Calculated properties

Compound & Symmetry & System & Theory & Remark & Result & observed \\
\hline
Bi2Sn2O7 & C2/m & - & r²SCAN & - & calculated direct gap E$_g$,dir 2.215 eV & - \\
Ti-Cu-Ag compound Ti$_2$CuAg$_3$ & #187 & +1.5% (11-20) biaxial strain & HSE03 & - & average volume per atom 16 Å3/atom & - \\
Ba-Ga-Al compound BaGa$_4$Al$_3$ & #123 & - & PBEsol & without LO-TO splitting & highest-frequency Γ mode without LO–TO splitting 329 cm-1 & - \\
Ag$_2$TlPBr$_6$ & #148 & - & MACE-MPA-0 (machine-learned potential) & without LO-TO splitting & highest-frequency Γ mode without LO–TO splitting 228 cm-1 & - \\
FeCN$_2$ & #187 & - & r²SCAN & doubtful: the run may have ended in a false, metastable or unconverged electronic or spin state & E$_f$ 0.0 eV/atom & - \\
SrZrAu2 & P4/mmm & - & PET-OMat-S (machine-learned potential) & - & average volume per atom 24 Å3/atom & - \\
Ta-Pd-Zn compound TaPdZn$_2$ & #123 & - & PBEsol & without LO-TO splitting & highest-frequency Γ mode without LO–TO splitting 221 cm-1 & - \\
CuInSSe & I212121 & -2.25% uniaxial strain along [001] & vdW-DF3-opt2 & - & elastic strain energy 1.513 meV atom⁻¹; uniaxial normal stress (compression negative) -0.828 GPa & - \\
RbCrF$_6$ (rubidium chromium fluoride) & #148 & - & r²SCAN & without LO-TO splitting & highest-frequency Γ mode without LO–TO splitting 661 cm-1 & - \\
Sc3AlGeO8 & Cm & - & r²SCAN & - & average volume per atom 11 Å3/atom & - \\
La$_6$Al$_2$O (lanthanum aluminum oxide) & #225 & - & r²SCAN & - & density of states within about 0.2 eV of the Fermi energy 0.846 states/eV per atom & - \\
Bi$_2$WO$_6$ (bismuth tungsten oxide) & #41 & [010] axis strained uniaxially by -0.75% & PET-MAD-S 1.6 (machine-learned potential) & - & average volume per atom 14 Å3/atom & unstrained Bi2WO6 (Pca21): volume = 13.55 Å³/atom (diffraction) \\